RbMo2Br4Cl3 (space group P2/c); r²SCAN+rVV10; largest atomic moment 1.68 μB; magnetisation 0.00 T
FeO (space group C2/c); r²SCAN+U; largest atomic moment 3.37 μB; magnetisation 0.00 T; lead of parallel spins over the best other order -61 meV per magnetic atom; vs measured: FeO (Fm-3m): ordered moment = 4.03 μB (for Fe, for the composition Fe₀.₉₉O, at 8 K, by neutron diffraction, on a powder)
BiFeIrO6 (space group P312); r²SCAN+U; largest atomic moment 3.93 μB; magnetisation 0.00 T; size of the spin polarisation at Fermi level 0.0 %; lead of parallel spins over the best other order -22.1 meV per magnetic atom
NiMn2O6 (space group P-31m); PBE; largest atomic moment 2.34 μB; magnetisation 0.00 T; lead of parallel spins over the best other order -50 meV per magnetic atom
FePdCu (space group P3m1); r2SCAN; largest atomic moment 3.21 μB; magnetisation 1.02 T; size of the spin polarisation at Fermi level 39 %; lead of parallel spins over the best other order 80.7 meV per magnetic atom
K11Sb4 (space group Pm-3m); r2SCAN; largest atomic moment 0.16 μB; magnetisation 0.02 T; size of the spin polarisation at Fermi level 93 %; lead of parallel spins over the best other order 9 meV per magnetic atom
Sr3Co2O5Cl2 (space group Ccce); r²SCAN+U+rVV10; largest atomic moment 2.79 μB; magnetisation 0.00 T
LaFe2Si3 (space group Cmcm); r2SCAN; largest atomic moment 1.67 μB; magnetisation 0.00 T; size of the spin polarisation at Fermi level 0.0 %; lead of parallel spins over the best other order -9 meV per magnetic atom
Hf5MnTe2 (space group I4/mcm); r²SCAN+rVV10; largest atomic moment 2.78 μB; magnetisation 0.00 T; size of the spin polarisation at Fermi level 0.0 %; lead of parallel spins over the best other order -12 meV per magnetic atom
CrTiO4 (space group Cmmm); PBE; largest atomic moment 1.72 μB; magnetisation 0.38 T; size of the spin polarisation at Fermi level 100 %; lead of parallel spins over the best other order 17 meV per magnetic atom
V2SiO5 (space group Fddd); r²SCAN+U; largest atomic moment 1.48 μB; magnetisation 0.00 T; lead of parallel spins over the best other order -101 meV per magnetic atom
Mn2OsO6 (space group C2); r2SCAN (remark: the magnetic order is undecided); largest atomic moment 3.34 μB; magnetisation 0.00 T
ScTiIn2 (space group P4/mmm); r2SCAN; largest atomic moment 1.06 μB; magnetisation 0.07 T; size of the spin polarisation at Fermi level 17 %; lead of parallel spins over the best other order -9 meV per magnetic atom
GdAu6Si2 (space group I4/mmm); PBE; largest atomic moment 6.93 μB; magnetisation 0.00 T; size of the spin polarisation at Fermi level 0.0 %; lead of parallel spins over the best other order -3 meV per magnetic atom
ScFe6Co6 (space group C2/m); PBE; largest atomic moment 2.79 μB; magnetisation 1.89 T; size of the spin polarisation at Fermi level 44 %; lead of parallel spins over the best other order 139 meV per magnetic atom
MnBi (space group P4/mmm); r2SCAN; largest atomic moment 4.35 μB; magnetisation 0.00 T; size of the spin polarisation at Fermi level 0.0 %; lead of parallel spins over the best other order -108 meV per magnetic atom; vs measured: MnBi (NiAs type, P63/mmc): ordered moment = 3.8 μB (powder, for Mn, 293 K, magnetic form factor extrapolated to zero scattering vector, neutron diffraction), saturation magnetisation = 0.77 T (300 K)